Calculated properties

When Ge1 Mg2 O8 Si1 Zn2 (space group #8) is calculated with GGA-PBEsol, the cell volume per atom is 11 Å³ per atom.
When Mo1 Re1 S4 (space group #12) is calculated with rev-vdW-DF2, the density of states within about 0.4 eV of the Fermi energy is 0.431 states/eV per atom.
We ran MVS on a (10-10)-oriented Au1 Pt1 surface (space group #194) (9.7 Å thick) and found that its work function is 5.2 eV.
When an atomically thin sheet of S1 Se1 Sn1 Zn1 (space group #156) (1-layer slab) is calculated with rVV10, the formation energy from the elements is -0.5 eV/atom.
We ran DFT-LDA on S_O (2-fold site) in Hg1 O6 Pd1 Rh2 (space group #65) (1/18 substitution) and found that its density of states within about 0.4 eV of the Fermi energy is 0.632 states/eV per atom.
When a (100)-oriented Ce1 Ge3 Ir1 surface (space group #107) (4.4 Å thick) is calculated with r²SCAN, the density of states within about 0.2 eV of the Fermi energy is 1.346 states/eV per atom, the spin polarization ratio near the Fermi energy is 54.19 % and the largest local magnetic moment (spin contribution) is 0.540 μB.
We ran PET-OMat-S (machine-learned potential) on Hg1 Mg3 Te4 (space group #215) and found that its longitudinal sound speed in the polycrystalline material is 3.240 km/s, its aggregate shear-wave velocity V_S is 1.529 km/s and its Debye temperature Θ_D from the average sound velocity is 156.4 K.
We ran vdW-DF on Mo3 Ta1 Ti1 (space group #42) and found that its calculated VBM–CBM gap is 0.0 eV.
We ran r²SCAN on V_P^× in Cs2 P2 Pt1 (space group #63) (relative to the pure elements, supercell of 30 atoms) (remark: doubtful: a missing or small moment may come from starting with too little spin, or none) and found that its formation energy E_f is 1.9 eV.
When Pt substituting for Ni in WNi4 (space group C2/m) (1 in 24) is calculated with r²SCAN, the density of states within about 0.4 eV of the Fermi energy is 0.964 states/eV per atom.
When the (101) surface of Cu2ZnBr4 (space group I-42m) (14.9 Å film) is calculated with r²SCAN, the E_surf is 0.1 J m-2.
We ran HSE12s on a (100)-oriented Pd3 Pt4 Sb1 surface (space group #139) (9.9 Å thick) (remark: doubtful: it includes the strain energy of another functional's geometry) and found that its E_surf is 1.5 J m-2.
We ran DFT-LDA on Fe1 Ni1 Pd1 (space group #187) and found that its calculated VBM–CBM gap is 0.0 eV.
We ran HSE on a (100)-oriented Ag8 Sb1 surface (space group #139) (4.3 Å thick) (remark: doubtful: it includes the strain energy of another functional's geometry) and found that its E_surf is 0.9 J m-2.
When Tl_Bi^× (site 2 of 3) in Bi3 Cs4 Tl1 (space group #25) (32-atom host supercell) is calculated with r²SCAN, the mean outward NN displacement Δr around the defect is 0.003 Å and the maximum change in position of a host atom is 0.191 Å.
We ran HSE06+D3 on BiSbTe3 (space group Pmn21) and found that its calculated VBM–CBM gap is 0.9 eV.
We ran r2SCAN+rVV10 on a (0001)-oriented Al4 Co1 Ni2 surface (space group #166) (19.4 Å thick) and found that its density of states within about 0.2 eV of the Fermi energy is 0.178 states/eV per atom.
We ran r²SCAN on a (100)-oriented Hf1 Nb2 Si2 surface (space group #127) (6.8 Å thick) and found that its density of states within about 0.2 eV of the Fermi energy is 0.966 states/eV per atom.
When a (001)-oriented Ti3 W1 surface (space group #63) (8.8 Å thick) is calculated with HSE12s, the work function is 4.3 eV.
When Co_Pd in a sheet of palladium(IV) fluoride (1/4 substitution) is calculated with DFT-LDA (remark: doubtful: the moment doesn't fit the electron count, so bands are partly filled on this k-mesh), the net spin magnetization integrated over the cell is 2.033 μB and the largest local magnetic moment (spin contribution) is 1.927 μB.
When Pd3Cu2 (space group P4/mmm) is calculated with EAM (force field), the second-order elastic constant C44 is 72.58 GPa, the ν_H is 0.372, the longitudinal sound speed in the polycrystalline material is 4.469 km/s, the aggregate shear-wave velocity V_S is 2.015 km/s and the Debye temperature Θ_D from the average sound velocity is 282.6 K.
We ran HSE on V_Fe^× in Fe4 Nb1 Pd1 (space group #216) (relative to the pure elements, supercell of 24 atoms) (remark: doubtful: it includes the strain energy of another functional's geometry) and found that its formation energy E_f is 0.8 eV.
We ran r²SCAN on Be_Li in B6 C1 Li1 (space group #38) (1/8 substitution) and found that its substitutional energy is 2.6 eV.
We ran GGA-PBEsol on a (11-20)-oriented La1 Pd1 Si1 surface (space group #194) (8.4 Å thick) and found that its density of states within about 0.2 eV of the Fermi energy is 1.001 states/eV per atom.
When a (110)-oriented Pt1 Rh4 Ti5 surface (space group #123) (4.1 Å thick) is calculated with HSEsol, the density of states within about 0.2 eV of the Fermi energy is 0.702 states/eV per atom.
We ran optB88-vdW on a neutral O vacancy (site 4 of 4) in WTi2IrO8 (space group Cmm2) (24-atom cell) and found that its density of states within about 0.4 eV of the Fermi energy is 0.174 states/eV per atom.
When NiAs-type AlAs (space group P63/mmc) is calculated with DFT-LDA (remark: doubtful), the density of states within about 0.4 eV of the Fermi energy is 0.276 states/eV per atom.
When an atomically thin sheet of molybdenum(IV) telluride (space group #187) (4L) is calculated with OFR2, the electron affinity χ is 3.8 eV. As measured, MoTe2 (P63/mmc) has an electron affinity of 4.14 eV (film, 5.6 nm, UPS valence edge combined with the Tauc gap).
We ran HSEsol on Mg2 Pb3 S4 Se1 (space group #166) and found that its calculated VBM–CBM gap is 0.8 eV.
We ran GGA-PBEsol on Cl1 H1 Y1 Zr1 (space group #160) and found that its density of states within about 0.2 eV of the Fermi energy is 1.104 states/eV per atom and its average v_F is 1.518 10⁵ m/s.
When Ag2 Ca1 Mg4 (space group #136) is calculated with PET-OMAD-S (machine-learned potential), the polycrystalline shear modulus in the Voigt-Reuss-Hill approximation is 18.49 GPa, the Hill Young's modulus E_H is 48.65 GPa, the second-order elastic constant C11 is 55.77 GPa, the second-order elastic constant C12 is 33.40 GPa, the second-order elastic constant C13 is 37.21 GPa and the second-order elastic constant C33 is 73.91 GPa.
When Si_Al (site 6 of 6) in Al6 As5 Ga1 P2 (space group #160) (1/18 substitution) is calculated with GGA-PBEsol (remark: doubtful), the net spin magnetization integrated over the cell is 0.405 μB and the largest local magnetic moment (spin contribution) is 0.054 μB.